Benchmark for Rb9O2 (P21/m)

### Density
| source | value | notes |
|---|---|---|
| expt. | 2.009 g/cm³ | single crystal |
| r2SCAN+rVV10 | 2.03 g/cm³ | calculated |

### Volume
| source | value | notes |
|---|---|---|
| expt. | 60.22 Å³/atom | diffraction |
| r2SCAN+rVV10 | 59.53 Å³/atom | calculated |